Within AM05, a 2D form of Pt₃Se₄Te₂ (-1% biaxial strain in its plane) (remark: doubtful) is found to have a work function of 4.69 eV. Within r2SCAN, AuInSn₃ in Cc (-1.5% uniaxial strain along [001]) is found to have a unit-cell parameter a of 11.78 Å, a cell length b of 6.573 Å, a lattice parameter c of 6.493 Å, a crystallographic density D_x of 8.823 g cm⁻³, an average nearest-neighbor distance ⟨d_NN⟩ of 2.871 Å and a min. Sn–1NN distance of 2.856 Å. Within PBE, ordered AlAs₀.₇₅P₀.₂₅ in P-43m is found to have a reciprocal of the direction-averaged inverse hole effective mass of 0.251 mₑ, an isotropic shear modulus μ (Hill approximation) of 41.65 GPa, a Young's modulus (Voigt–Reuss–Hill average) of 104.5 GPa, a c11 of 109.2 GPa and a c12 of 51.69 GPa. Within MACE-MPA-0 (machine-learned potential), Sr₃Ta₂SnO₉ in P4/mmm is found to have a lowest optical-branch frequency at the BZ center (negative for an imaginary mode) of 31.63 cm-1. CuGaO2 in Cmc21 was studied in rev-vdW-DF2, where its volume equals 12.1 Å³ per atom. When CuGaO2 (R-3m) is measured, the volume is 11.32 Å³/atom (diffraction). FeCoPt in Imm2 was studied in revTPSS (remark: doubtful: it includes the strain energy of another functional's geometry), where its formation energy equals -0.08 eV atom⁻¹. InGaPAs in P3m1 (-2.4% biaxial strain in the (0001) plane) was studied in PBEsol+D3 (remark: without LO-TO splitting), where its highest optical phonon frequency at Γ equals 342 cm-1. Within PBEsol, WCo₇ in P4/mmm is found to have a volume of 10.9 Å³ per atom. Within PET-OMAD-S (machine-learned potential), lutetium monosulfide (LuS) in P6₃/mmc is found to have a total energy with respect to the NaCl-type structure of -16.79 meV per atom. Within PBE+D3(BJ), Sr₃AlAs₃ in Cmce is found to have a calculated band gap of 0.96 eV. Within MACE-MPA-0 (machine-learned potential), In₂CN in R-3m is found to have a lowest optical-branch frequency at the BZ center (negative for an imaginary mode) of 45.55 cm-1. Within PBE+D3(BJ), 1T-hafnium diselenide (+1% biaxial strain in the (0001) plane) is found to have a unit-cell parameter a of 3.753 Å, a lattice parameter c of 6.042 Å, a crystallographic density D_x of 7.580 g cm⁻³, an average nearest-neighbor distance ⟨d_NN⟩ of 2.677 Å, a min. Hf–1NN distance of 2.677 Å and a maximum first-shell bond length around hafnium of 2.677 Å. In the lab, unstrained HfSe2 (P-3m1) shows a density of 7.46 g/cm³. In the lab, unstrained HfSe2 (hexagonal, P-3m1) shows a = 3.75 Å.